Calculated properties

According to mTASK, intermetallic Ag4Au4Al (space group Cm) has a DOS within ~0.2 eV of E_F of 0.252 states/eV per atom.
According to r2SCAN meta-GGA, MgGa2Se2S2 (space group C2) (at the lattice parameters of MgAl2Se2S2) has an elastic-constant Debye temperature T_D of 278.4 K.
At the PET-OMAD-S (machine-learned potential) level, intermetallic Mo4Ru6CoNi (space group Cm) (uniaxial strain ∥ [001]: -0.75%) shows an E(ε) − E(0) of 0.556 meV atom⁻¹ and an axial stress under uniaxial loading (tensile positive) of -1.757 GPa.
According to rev-vdW-DF2, Ta2WTe3S3 (space group Cm) has an average volume per atom of 23 A^3/atom.
According to HSE06+D3, beta-oxygen (O) ((0001)-plane biaxial strain: +2%) (remark: doubtful: two programs disagree under rVV10) has a lattice constant a of 3.493 Å, a length of lattice vector c of 11.17 Å, an average nearest-neighbour interatomic distance of 1.210 Å, a shortest center-to-vertex distance in the O coordination polyhedron of 1.210 Å and a longest O–X distance (X = first-shell neighbor) of 1.210 Å. Measurements on unstrained O (β, rhombohedral, R-3m) find a = 3.307, c = 11.256 Å (28 K, hexagonal axes).
At the GGA-PBEsol level, lead mercury zinc sulfide (Pb3HgZnS5) (space group R3m) shows an average volume per atom of 29 A^3/atom.
According to GGA-PBEsol, intermetallic Ni7Ag (space group Fmm2) has an enthalpy of formation of 0.2 eV/atom.
At the GGA-PBEsol level, Lu2ZnNi2 (space group Immm) (-3% uniaxial strain along [100]) shows an average volume per atom of 17 A^3/atom.
At the r2SCAN meta-GGA level, gold titanium fluoride (Au2TiF6) (space group P-31m) shows an electron effective mass of 0.83 m_0.
At the r²SCAN+D3(BJ)-ATM level, intermetallic Zn5Ir6Al (space group Immm) (uniaxial strain ∥ [100]: -2%) shows a DOS within ~0.4 eV of E_F of 0.647 states/eV per atom, an E(ε) − E(0) of 4.910 meV atom⁻¹ and an axial stress under uniaxial loading (tensile positive) of -5.785 GPa.
At the mBEEF level, PtZnPb2O6 (space group R3) (R3 order with 40% unlike pairs) (remark: doubtful: it includes the strain energy of another functional's geometry) shows an enthalpy of formation of -1.0 eV/atom.
At the B3PW91 level, hafnium platinum oxide (HfPtO4) (space group I41md) shows a calculated energy gap of 3.1 eV.
According to HSE06 hybrid DFT, barium gadolinium selenide (Ba3Gd2Se6) (space group I4/mmm) (at the lattice parameters of Ba3Lu2Se6) has a largest local magnetic moment (spin contribution) of 6.870 Bohr magnetons.
According to r2SCAN meta-GGA, Hf4PbC2Se (space group P-6m2) has a density of 12.57 g/cm³, an average nearest-neighbour interatomic distance of 2.456 Å, a lattice constant a of 3.403 Å, a length of lattice vector c of 13.50 Å and a mean distance between the hafnium site and the 3 closest atoms of 2.293 Å.
According to PET-OMat-S (machine-learned potential), Co2Pt5Ir3Si5 (space group R3m) has an average volume per atom of 16 A^3/atom.
According to GGA-PBEsol, indium gallium antimonide (In5GaSb6) (space group P3m1) (at 6 GPa) has an average volume per atom of 30 A^3/atom.
At the GGA-PBEsol level, KNbS3 (space group Amm2) (remark: doubtful: the k-mesh, or the interpolation on it, may be too coarse) shows a shortest center-to-vertex distance in the Nb coordination polyhedron of 2.233 Å.
At the HSE06 hybrid DFT level, CdPb3SSe3 (space group Amm2) (Pm order) shows a calculated energy gap of 0.8 eV.
At the SevenNet-0 (machine-learned potential) level, titanium aluminum selenide (TiAlSe3) (space group Pnma) (remark: without LO-TO splitting) shows a top zone-centre optical mode of 363 cm-1.
At the r2SCAN meta-GGA level, a sheet of HfSSe (remark: doubtful) shows an ionization potential (IP) of 6.1 eV.
At the vdW-DF2 level, intermetallic Co2RuNiCu3 (space group Fmm2) (I4mm-type order, 0% pairs of dissimilar atoms) shows a calculated energy gap of 0.0 eV.
According to r²SCAN+D3(BJ), C10H8Br2Cl2N2Pd (space group P-1) has an average volume per atom of 14 A^3/atom. Experiment gives it a volume of 14.00 Å³/atom (150 K, diffraction).
At the r²SCAN+D3(BJ) level, In3GaS4 (space group Cm) shows a lattice constant a of 16.24 Å, a lattice parameter b of 3.791 Å, a length of lattice vector c of 6.597 Å, a density of 4.478 g/cm³, an average nearest-neighbour interatomic distance of 2.445 Å and a cell angle beta (conventional cell) of 97.92 deg.
According to GAM, magnesium vanadium oxide (Mg2V3O8) (space group C2/m) ((001)-plane biaxial strain: +3%) has a largest local magnetic moment (spin contribution) of 1.035 Bohr magnetons.